* BiTl$_{2}$P$_{2}$S$_{7}$ (C2/c, No. 15): rVV10 computed minimum direct energy gap 1.93 eV
* calcium zinc oxysulfide (P6$_{3}$mc, No. 186), geometry: r2SCAN: DD-r2SCANH with spin-orbit coupling computed minimum direct energy gap 4.90 eV [observed: band gap = 4.27 eV (powder, diffuse reflectance)]
* NaB15 (Imma): HSE06 computed minimum direct energy gap 0.49 eV
* Er-211 (Pnma, No. 62): PBE0 (remark: 4f levels left out) computed minimum direct energy gap 4.56 eV
* CdCl2-type nickel dichloride: B3LYP (remark: it relaxed far from the starting structure) computed minimum direct energy gap 4.24 eV [observed: band gap = 4.7 eV (single crystal, 100 K, photoconductivity)]
* CsScSe$_{2}$O$_{6}$ (Pnma, No. 62), geometry: r2SCAN: G0W0 from r2SCAN computed minimum direct energy gap 7.22 eV [observed: optical gap = 5.2 eV (298 K, UV-vis diffuse reflectance)]
* monazite-type strontium selenate: PBE0 computed minimum direct energy gap 6.83 eV
* NaAsS$_{2}$ (P2$_{1}$/c, No. 14), geometry: r2SCAN: evGW0 computed minimum direct energy gap 2.68 eV [observed: band gap = 2.23 eV]
* Zn2MoO4(TeO3) (P21): PBE0 computed minimum direct energy gap 5.63 eV
* β-GeS2 (P21/c): vdW-DF3-opt2 computed minimum direct energy gap 2.16 eV
* marcasite-type osmium diantimonide, geometry: r2SCAN: DD-RSH-CAM with spin-orbit coupling computed minimum direct energy gap 1.24 eV
* cubic CsPbCl3 (Pm-3m), on the r2SCAN+rVV10 structure: mBJ computed minimum direct energy gap 3.04 eV
* monoclinic germanium monophosphide, at the r2SCAN+rVV10 geometry: DD-RSH-CAM with spin-orbit coupling computed minimum direct energy gap 1.32 eV [observed: band gap = 0.9 eV]
* defect chalcopyrite mercury selenogallate, at the r2SCAN+rVV10 geometry: CAM-B3LYP computed minimum direct energy gap 4.26 eV [observed: smallest direct gap = 1.95 eV (thiogallate, 300 K, optical)]
* KInTe$_{2}$O$_{6}$ (Pnma, No. 62), geometry: r2SCAN: PBE0 computed minimum direct energy gap 4.84 eV
* CdP4 (P21/c): PBE0 computed minimum direct energy gap 1.85 eV [observed: band gap = 1.15 eV (monoclinic, polycrystal, thermal gap from electrical measurements, resistivity and Hall constant)]